Pb3O4 (red lead) in No. 55, (100)-plane biaxial strain: +0.75% / r2SCAN / average volume per atom 17 Å³/atom [expt.: unstrained Pb3O4 (P42/mbc): volume = 18.20 Å³/atom (293 K, diffraction)]
GaAsO4 (gallium arsenate) in No. 65 / vdW-DF-cx (remark: doubtful: it includes the strain energy of another functional's geometry) / formation energy -1.4 eV per atom [expt.: GaAsO4 (P3121): formation enthalpy = -1.739 eV/atom (298 K)]
Fe4TiSi3 in No. 123 / LDA / mean density of states in a window of roughly ±0.2 eV centred on E_F 0.248 states/eV per atom
Au3Pd in No. 194 / PBEsol+SOC / mean density of states in a window of roughly ±0.2 eV centred on E_F 0.343 states/eV per atom
ZrVSe2Te2 in P3m1 / vdW-DF2 / formation energy -0.8 eV per atom
Heusler TiCu2Al, (110)-plane biaxial strain: +2% / PBEsol (remark: without LO-TO splitting) / highest-frequency Γ mode without LO–TO splitting 300 cm⁻¹
YCuMnGe2 in No. 119, -0.75% uniaxial strain parallel to [110] / PBEsol / average volume per atom 17 Å³/atom
Si2CGe in No. 115, uniaxial [100] strain of -1.5%, laterally clamped / GFN1-xTB (tight binding) / calculated minimum direct energy gap 0.676 eV
Cs3TaS2Se2 in No. 42, (001)-plane biaxial strain: -2% / MACE-MPA-0 (machine-learned potential) / ΔE vs. the undeformed cell 3.480 meV per atom / average in-plane normal stress (+ tensile, − compressive) -0.724 GPa
21R-silicon carbide, +3.6% uniaxial strain parallel to [1-100] / PBEsol / average volume per atom 11 Å³/atom [expt.: unstrained SiC (P3m1): volume = 10.34 Å³/atom (diffraction)]
NiCu in P-6m2, on the lattice of PdCu / HSE03 / calculated band gap E_g 0.0 eV
Sc2InGaN4 in No. 99 / PBEsol / formation energy -1.0 eV per atom